DFT results

With PBEsol, we obtain for YTaC<sub>2</sub> (R-3m, no. 166) a lowest optical phonon frequency at Γ (imaginary shown as negative) of 144.0 cm-1.

Calculations on AlInGa4N6 (Cm) (+2.25% shear strain between [100] and [010]) with PBE yield a CBM effective mass of 0.16 mₑ.

In experiments on Pa (I4/mmm), a = 3.929, c = 3.241 Å (body-centred tetragonal, 293 K) and the density is 15.37 g/cm³ (alpha, body-centred tetragonal). With PBEsol, we obtain for bct Pa an a-axis lattice constant of 3.863 Å, a cell parameter along the c axis of 3.139 Å, a crystallographic density D<sub>x</sub> of 16.38 g cm⁻³ and a mean nearest-neighbor separation of 3.139 Å.

With GFN1-xTB (tight binding), we obtain for TiMoSSe<sub>3</sub> (P3m1, no. 156) (-3% biaxial strain in the (0001) plane) (remark: doubtful: it relaxed to a cell whose proportions differ from the given one's by over 8%) a calculated min. direct gap of 0.336 eV.

With PBE, we obtain for HfNbC2 (P4/mmm) a single-crystal elastic constant C13 of 107.1 GPa, a single-crystal elastic constant C33 of 616.8 GPa, a single-crystal elastic constant C44 of 177.9 GPa, an orientationally averaged unscreened plasma frequency of 6.031 eV, a Drude ħω_p (ab-plane component) of 5.808 eV and a c-axis unscreened plasma energy of 6.455 eV.

With PBE+U, we obtain for BaCuF<sub>4</sub> (Cmc2<sub>1</sub>, no. 36) a largest local spin magnetic moment μ<sub>spin</sub> of 0.835 Bohr magnetons.

With GFN1-xTB (tight binding), we obtain for CSi<sub>7</sub> (Amm2, no. 38) (-1% uniaxial strain along [010]) a mean atomic volume of 19 Å^3/atom.

When TiSe2 (P-3m1) is measured, the band gap is 0.07 eV (1T, normal state (1x1x1), 300 K, earlier equilibrium experiments). With PBE+D3(BJ), we obtain for 1T-TiSe<sub>2</sub> a calculated energy gap of 0.0 eV.

With revPBE, we obtain for Mg2CdPb (F-43m) (on the lattice of Li2CdPb) a calculated energy gap of 0.0 eV.

Calculations on HfNbCN (C2, no. 5) with SevenNet-l3i5 (machine-learned potential) yield a modulus of rigidity (Hill average) of 132.3 GPa, a polycrystalline Young's modulus (Hill) of 338.0 GPa, a maximum phonon frequency at Γ (simulation cell) of 672.2 cm-1, a total-energy difference E − E(ordered R3m) of 3.570 meV/atom, a Poisson's ratio (Hill) of 0.277 and a polycrystalline longitudinal elastic wave velocity v<sub>l</sub> of 6.376 km s⁻¹.

With PET-OMat-S (machine-learned potential), we obtain for t-Te (+1.6% uniaxial strain along [11-20], other dimensions held) (remark: doubtful: it relaxed to a cell whose proportions differ from the given one's by over 8%) an energy relative to the unstrained structure of 0.775 meV/atom and a σ (uniaxial, tension positive) of 0.407 GPa.

Calculations on WPt<sub>3</sub>Si<sub>4</sub> (Pm, no. 6) with PET-OMAD-S (machine-learned potential) yield a modulus of rigidity (Hill average) of 68.95 GPa, a polycrystalline Young's modulus (Hill) of 184.7 GPa, a Poisson's ratio (Hill) of 0.339, a polycrystalline longitudinal elastic wave velocity v<sub>l</sub> of 4.792 km s⁻¹, a v<sub>t</sub> (polycrystal) of 2.364 km s⁻¹ and a Debye temperature from elastic constants of 321.6 K.

When LaB6 (Pm-3m) is measured, the Poisson's ratio is 0.2 and the Debye temperature is 710 K (diffraction, x-ray). With r2SCAN, we obtain for LaB<sub>6</sub> (Pm-3m, no. 221) a Poisson's ratio (Hill) of 0.190, a polycrystalline longitudinal elastic wave velocity v<sub>l</sub> of 8.819 km s⁻¹, a v<sub>t</sub> (polycrystal) of 5.455 km s⁻¹ and a Debye temperature from elastic constants of 825.0 K.

Calculations on PdAu<sub>4</sub>Cu<sub>3</sub>Sn<sub>4</sub> (C2/m, no. 12) (-1.2% uniaxial strain along [001]) with r2SCAN yield a d<sub>max</sub> from Cu to its first coordination shell of 2.925 Å and an average transverse strain of 0.386 %.

Calculations on Zr<sub>6</sub>CoAlSb (P-6, no. 174) with PBEsol yield an a-axis lattice constant of 7.767 Å, a cell parameter along the c axis of 3.465 Å, a crystallographic density D<sub>x</sub> of 6.926 g cm⁻³ and a mean nearest-neighbor separation of 2.768 Å.

Calculations on TaV<sub>3</sub>O<sub>8</sub> (Cmmm, no. 65) with PBEsol yield a mean atomic volume of 10 Å^3/atom.